Simulation summary

| formula | space group | system | method | remark | result | experiment |
|---|---|---|---|---|---|---|
| Ti2N2O | Cmc21 | - | PBE+rVV10L | - | volume per atom 16.5 Å³/atom | - |
| RbCsCl2 | P4/mmm | - | DFT-PBE | doubtful | hole eff. mass (directional harmonic avg.) 1.331 m0 | - |
| RuLaSr2O6 | R-3 | - | RPBE | not the ground state | volume per atom 15.5 Å³/atom | - |
| GeSi2O6 | C222 | -0.5% uniaxial strain along [100] | DFT-PBEsol | doubtful | hole eff. mass (directional harmonic avg.) 2.837 m0 | - |
| CoScLiH5 | P4/nmm | -3% biaxial strain in the (001) plane | DFT-PBE | - | lattice strain perpendicular to the (001) planes 1.367 % | - |
| O3-CoNaO2 | R-3m | -1.5% uniaxial strain along [0001] | DFT-PBEsol | without LO-TO splitting | maximum zone-center phonon frequency (no LO-TO splitting) 581 cm-1 | unstrained CoNaO2 (alpha, three-layer hexagonal cell, R-3m): highest zone-centre phonon 586.4 cm⁻¹ (powder, 300 K, Raman) |
| Ni8GeSi3 | Pm | - | DFT-PBEsol | - | volume per atom 10.8 Å³/atom | - |
| V2Cs4S5 | Cm | - | DFT-PBE | doubtful: it includes the strain energy of another functional's geometry | formation energy -1.08 eV per atom | - |